Computed values

Formula; Symmetry; System; Theory; Remark; Result; experiment
Zr2WTiSe8; -; free-standing 2D crystal; r2SCAN; doubtful; density of states within about 0.2 eV of the Fermi level 0.465 states/eV per atom; -
CoPtPAs; Pmm2; -; TPSS; -; density of states within about 0.2 eV of the Fermi level 0.610 states/eV per atom; -
CaH12O6Br2; P321; -; PBE; -; theoretical band gap 4.29 eV; -
MnFePtNi; Pmmm, orthorhombic; -; PBEsol; -; formation energy -0.17 eV per atom; -
SnGeHf2O6; -; free-standing 2D crystal, biaxial in-plane strain ε = +1.5%; PBE0@PBE; -; theoretical band gap 5.06 eV; -
MnCoNi6; Pmm2, orthorhombic; +2% [010] uniaxial strain; PBEsol; -; "longest distance from Ni to its first shell of neighbours 2.580 Å; mean transverse strain -0.589 %"; -
zinc blende AlN; -; +1.5% [111] uniaxial strain; PBE+D4; -; "lowest optical phonon at the zone centre (negative if imaginary) 639.7 cm⁻¹; mean electronic relative permittivity 4.597; long-wavelength refractive index (mean over directions) 2.144; birefringence (extraordinary less ordinary index) 0.014"; "unstrained AlN (P63mc): refractive index 2.15 (at 413.3 nm); unstrained AlN (zinc blende, F-43m): electronic permittivity 4.2"
PbSiO3; Cmcm, orthorhombic; -; MACE-MPA-0+D3(BJ) (machine-learned potential); -; formation energy -2.02 eV per atom; PbSiO3 (alamosite, P2/c): formation enthalpy -273.83 kcal/mol
Ga4TeSe2S; P3m1, trigonal; +3% equibiaxial strain in (0001); HSE06; doubtful: the step to a band edge, which was taken from another method's bands, may not hold here; theoretical smallest direct gap 0.795 eV; -
Sn3SeTe2; C2/m, monoclinic; -1.6% [010] uniaxial strain; HSE06; -; theoretical band gap 0.00 eV; -
TiPtNi2Si8; Cmmm; -; r2SCAN; -; theoretical band gap 0.00 eV; -
Ni4GeSi3; Pm, monoclinic; +2.4% equibiaxial strain in (001); PET-OMat-S (machine-learned potential); -; volume 12.7 Å³ per atom; -
AuInSe2; P3m1, trigonal; -; SCAN; -; density of states within about 0.2 eV of the Fermi level 0.170 states/eV per atom; -
Sr2CaWO6; Fm-3m, cubic; 8 GPa; vdW-DF-cx; -; volume 13.3 Å³ per atom; Sr2CaWO6 (P21/c) at ambient pressure: volume 13.84 Å³/atom (293 K, diffraction)
Pb2ZrSnO6; Fm-3m; -; HSE06@PBE; -; theoretical smallest direct gap 3.675 eV; -
NaLi2Bi3S6; C2/m, monoclinic; -1.5% equibiaxial strain in (010); PBE; -; volume 22.2 Å³ per atom; -
NbMoS2Se2; P-6m2, hexagonal; -; GFN1-xTB (tight binding); without LO-TO splitting; highest zone-center phonon 380 cm⁻¹; -
Sr2ScTaO6; C2/c, monoclinic; -; PBEsol; -; lowest optical phonon at the zone centre (negative if imaginary) -63.37 cm⁻¹; -
W4SSe6Te; Cm, monoclinic; -2.25% (100) biaxial strain, out-of-plane dimension fixed; r²SCAN+D3(BJ); -; "mean distance to the nearest neighbour 2.501 Å; shortest distance from W to its first shell of neighbours 2.393 Å; longest distance from W to its first shell of neighbours 2.694 Å"; -
Sc3GaAl2N6; Amm2, orthorhombic; -1.2% equibiaxial strain in (100); PBEsol; -; electron effective mass 0.61 electron masses; -
Zn2SnGeO6; R3, rhombohedral; +2% uniaxial deformation along [0001], cell otherwise fixed; rigid-ion Morse (force field); -; "energy relative to the unstrained cell 3.222 meV/atom; uniaxial stress, positive in tension 4.818 GPa"; -
CaF2-type NiSi2; -; -; PBE; -; "density of states within about 0.2 eV of the Fermi level 0.291 states/eV per atom; mean Fermi velocity 6.463 10⁵ m/s"; -
Cd2Sc2InGaO8; C2/m, monoclinic; -; PBE; doubtful; hole mass (harmonic mean over directions) 1.631 m_e; -
InSbSTe2; -; free-standing 2D crystal, with the lattice vectors of BiSbSTe2; PBE; -; "mean distance to the nearest neighbour 2.901 Å; height between the outermost atoms 6.788 Å; mean distance from the In site to its 3 nearest neighbours 2.672 Å"; -